CuGeO₃, ultrathin sheet
functional: HSE12
calculated widest gap near the Fermi level: 4.534 eV
calculated gap between filled and empty levels: 4.534 eV
largest spin moment on one atom: 0.786 μB

TiMo₂S₅Se, point defect I_S (site 1 of 5) in a sheet, substitution level 1/15
functional: HSE06
calculated widest gap near the Fermi level: 0.659 eV
calculated gap between filled and empty levels: 0.000 eV

CaIn₂O₄ (space group Cmcm), neutral point defect V_Ca, 28-atom supercell
functional: PBEsol
calculated widest gap near the Fermi level: 1.228 eV
calculated gap between filled and empty levels: 0.029 eV
experiment: undoped CaIn2O4 (orthorhombic, Pnma): band gap 3.88 eV (powder, diffuse reflectance)

Ba₃Cr₂S₆ (space group R3̄c), neutral point defect V_Ba, 44-atom supercell
functional: HSE06
remark: not the ground state
calculated widest gap near the Fermi level: 1.609 eV
net spin moment of the cell: 22 μB
largest spin moment on one atom: 3.039 μB

Cd₇Se₅Te₂ (space group R3m)
functional: HSE06
calculated widest gap near the Fermi level: 0.927 eV
calculated gap between filled and empty levels: 0.927 eV

BiN9 (space group P-1), O substituting for N (site 1 of 9), 1 in 36
functional: mBEEF
calculated widest gap near the Fermi level: 2.040 eV
calculated gap between filled and empty levels: 0.000 eV

zinc-blende InAs (space group F-43m), Nb substituting for In, 6.25% Nb
functional: HSE06
remark: doubtful
calculated widest gap near the Fermi level: 0.361 eV
experiment: undoped InAs (zincblende, F-43m): band gap 0.36 eV (300 K, direct)

AuPO₄ (space group C2/c), point defect Se_O (site 2 of 2), x_Se = 4.17%
functional: HSE06
calculated widest gap near the Fermi level: 2.540 eV
calculated gap between filled and empty levels: 2.540 eV

NaBiTi₂O₆ (space group R3), neutral point defect Bi_Na, 40-atom supercell
functional: r2SCAN
remark: doubtful: the moment doesn't fit the electron count, so bands are partly filled on this k-mesh
calculated widest gap near the Fermi level: 2.692 eV
calculated gap between filled and empty levels: 0.000 eV
experiment: undoped Bi0.5Na0.5TiO3 (rhombohedral perovskite, R3c): band gap 3.3 eV

RbK₄CuSb₂ (space group R3̄m), neutral point defect Oᵢ, 32-atom supercell
functional: DD-RSH-CAM
calculated widest gap near the Fermi level: 1.721 eV
calculated gap between filled and empty levels: 1.721 eV

kyanite (Al$_2$SiO$_5$), Bi-on-Al substitution (site 4 of 4), 1 of 8 replaced
functional: HSE06
calculated widest gap near the Fermi level: 5.218 eV
calculated gap between filled and empty levels: 5.218 eV
experiment: undoped Al2SiO5 (kyanite, P-1): band gap 9.4 eV (300 K, normal-incidence specular reflectance)

MgSiO₃ post-perovskite, point defect C_Si, substitution level 1/6
functional: PBEsol
calculated widest gap near the Fermi level: 3.840 eV
calculated gap between filled and empty levels: 3.840 eV
experiment: undoped MgSiO3 (enstatite, Pbca): band gap 8.8 eV (300 K, normal-incidence specular reflectance)

Mg5Cd3S8 (space group P-4), neutral Mg interstitial, 32-atom cell
functional: HSE06
calculated widest gap near the Fermi level: 2.047 eV
calculated gap between filled and empty levels: 0.855 eV

MgPb₃Sn₂S₆ (space group P3m1), point defect Se_S (site 6 of 6), substitution level 1/18
functional: LDA
remark: doubtful: the cells may differ in a second way, such as a distortion that only some of them made, so their differences needn't come from the stated change
calculated widest gap near the Fermi level: 0.385 eV
calculated gap between filled and empty levels: 0.385 eV

Li₂MnF₅ (space group C2/c), neutral point defect Liᵢ, 32-atom supercell
functional: DD-r2SCANH
calculated widest gap near the Fermi level: 5.600 eV
calculated gap between filled and empty levels: 5.600 eV
net spin moment of the cell: 1 μB
largest spin moment on one atom: 4.674 μB

zinc-blende AlP (space group F-43m), Br substituting for P, 6.25% Br
functional: BEEF-vdW
calculated widest gap near the Fermi level: 1.305 eV
calculated gap between filled and empty levels: 0.000 eV
experiment: undoped AlP (F-43m): band gap 2.52 eV